Computed values

DFT (r2SCAN) run on Co2P [#225], (110) slab, no spin finished: vacuum work function = 4.73 eV
DFT (r2SCAN) run on Mg4P6N12Te [#217] finished: magnetization M = 0.00 Bohr magnetons per atom
DFT (r2SCAN) run on YNbO4 [#13] finished: volume = 12.2 Å3/atom [observed: YNbO4 (C2/c): volume = 12.22 Å³/atom (diffraction)]
derived from HSE06, and from the Bethe-Salpeter equation (on r2SCAN's bands, from G0W0's gap), with any spin-orbit correction run on Rb5Na2Er3(IO3)F15 [#156], gap: G0W0 finished: lowest bright exciton energy (incl. any SOC shift) = 5.78 eV
DFT (r2SCAN) run on CoBe4Al [#216] finished: volumetric mass density = 3.87 g/cm³, energy above the convex hull of competing phases = -139 meV/atom, cohesive energy (E_coh) = 4.25 eV per atom
DFT-PBEsol run on Cu3Ge [#139] finished: volume = 12.2 Å3/atom
Boltzmann equation in PET-OMat, on a structure that the potential relaxed and DFT didn't run on NiGeO3 [#15], temperature: 300 (remark: without scattering by spins) finished: direction-averaged lattice thermal conductivity at 300 K from the phonon BTE with a machine-learning interatomic potential = 10.24 W m⁻¹ K⁻¹, maximum directional lattice thermal conductivity κ_lat at T = 300 K (BTE with MLIP force constants) = 14.24 W m⁻¹ K⁻¹, min. principal κL (300 K, BTE, MLIP) = 8.10 W m⁻¹ K⁻¹, κph anisotropy ratio (max/min, 300 K, MLFF + BTE) = 1.76, isotopically pure mean κL at 300 K (MLIP, BTE) = 10.42 W m⁻¹ K⁻¹, a-axis lattice thermal conductivity at 300 K (BTE, machine-learned potential) = 8.45 W m⁻¹ K⁻¹
DFT (r2SCAN) run on LiScPtSi [F-43m] finished: volume = 14.7 Å3/atom
r2SCAN+D4 run on ZrSe2 [R-3m] finished: enthalpy of formation = -1.57 eV per atom
r2SCAN with independent particles and G0W0's gap, where absorption reaches 1 per μm run on MgNb2O4 [#58], gap: G0W0, wavelength: 1550, thickness: 500 (remark: by direct transitions alone, 0.10 eV above the indirect gap) finished: photon energy at α = 1 × 10⁴ cm⁻¹ = 2.33 eV
r2SCAN, from the Fermi surface run on Sc3AsSe [#11] finished: mean intraband plasma frequency = 2.15 eV
r2SCAN+rVV10 run on Tb4FeCr3O12 [#14], (41-1) slab (remark: 4f levels left out) finished: E_vac − E_VBM = 5.16 eV
DFT (r2SCAN) run on Tb2YN [#164] (remark: 4f moments left out) finished: maximum local magnetic moment = 0.22 μ_B, spontaneous magnetization = 0.00 T, Fermi-level spin polarization magnitude = 0.00 %, energy gain of the FM state over the most stable alternative spin configuration = -21 meV per magnetic atom
DFT (r2SCAN) run on ordered Sn0.3Ge0.5Si0.2O2 [#35] finished: enthalpy of formation = -1.98 eV per atom
r2SCAN+rVV10 run on NdBN2 [#4], (100) slab finished: surface energy = 1.38 J/m2
DFT (r2SCAN) run on Be5NiTe6 [#131], temperature: 300 finished: c-axis lattice thermal conductivity at 300 K from the Boltzmann transport equation with r2SCAN = 8.09 W m⁻¹ K⁻¹